DFT results

With r2SCAN, we obtain for SnZn2Te2Se2 in #3 a computed smallest direct gap of 0.185 eV.
Calculations on BaSr2MgSi2O8 in P-3m1 with mTASK yield a computed smallest direct gap of 8.146 eV.
With r2SCAN, we obtain for Ga4P2AsSb in P-42m a computed smallest direct gap of 0.625 eV.
With rMS-RPBEl, we obtain for Sn2PtS4Se2 in C2/m (+1% biaxial strain in the (100) plane, other dimensions held) a computed smallest direct gap of 1.384 eV.
With r2SCAN, we obtain for ordered Sc0.875Ga0.125N in #123 (keeping the Sc7InN8 lattice) a computed smallest direct gap of 0.484 eV.
Calculations on tetragonal SrHfO3 in I4/mcm (+4.5% biaxial strain in the (100) plane, other dimensions held) with mTASK yield a computed smallest direct gap of 5.290 eV. When SrHfO3 (Pnma) is measured, the band gap is 6.1 eV (film, spectroscopic ellipsometry).
Calculations on Ag3SbSe3 in #161 with PBEsol (remark: doubtful: the gap is so narrow that the bands may be crossed or inverted) yield a computed smallest direct gap of 0.631 eV.
With r²SCAN+rVV10, we obtain for wurtzite-stannite copper zinc silicon sulfide a computed smallest direct gap of 1.776 eV. Measurements on it find a smallest direct gap of 3.39 eV (wurtz-stannite, single crystal, E perpendicular to c, extrapolated to 0 K, piezoreflectance).
Calculations on ZnBeGe2P2As2 in #1 with DD-r²SCANH yield a computed smallest direct gap of 1.887 eV.
With HSE06, we obtain for SrO2 in Immm (at 10 GPa) a computed smallest direct gap of 4.541 eV.
With HISS, we obtain for Pb3SnSe4 in C2/m a computed smallest direct gap of 0.545 eV.
With PBEsol, we obtain for ordered Sn0.5Ge0.5Se2 in #5 (-3% axial strain along [100] at fixed cross-section) a computed smallest direct gap of 1.071 eV.
With HSE06, we obtain for KIrS2 in P-3m1 (on the lattice of KIrSe2) a computed smallest direct gap of 2.480 eV.
With GW (G0W0@r²SCAN), we obtain for lanthanum fluoride selenide in #166 a computed smallest direct gap of 3.788 eV. Experimentally, LaSeF (P4/nmm) has a band gap of 2.2 eV.
With evGW0@r²SCAN, we obtain for In2GaAlSb4 in Pm a computed smallest direct gap of 0.562 eV.
With rev-vdW-DF2, we obtain for cinnabar (mercuric sulfide) a computed smallest direct gap of 1.262 eV. Experiment gives it a band gap of 2.1 eV (red form).
Calculations on ZnMoO4 in P2/c (+1.5% uniaxial strain along [001]) with r2SCAN yield a computed smallest direct gap of 2.544 eV. In the lab, unstrained ZnMoO4 (wolframite, P2/c) shows a band gap of 3.22 eV.
With LAK, we obtain for NbScS4 in #13 a computed smallest direct gap of 0.661 eV.
With B3LYP, we obtain for ordered In0.8Al0.2As in #44 a computed smallest direct gap of 0.908 eV.
With HSE06, we obtain for Zn3Hg2MgSe6 in #156 a computed smallest direct gap of 1.154 eV.
Calculations on Cu2BeSiS4 in #121 (+1% equibiaxial strain in (100)) with HSE03 yield a computed smallest direct gap of 2.589 eV.
Calculations on Zr2PbGeS6Se2 in Cm (-0.5% biaxial strain in the (100) plane) with HISS yield a computed smallest direct gap of 1.526 eV.
Calculations on gallium(III) phosphide in #136 with PBEsol yield a computed smallest direct gap of 1.286 eV. When GaP (zincblende, F-43m) is measured, the smallest direct gap is 2.78 eV (300 K).
Calculations on LiNaRbSb in #160 with HSE12s yield a computed smallest direct gap of 0.647 eV.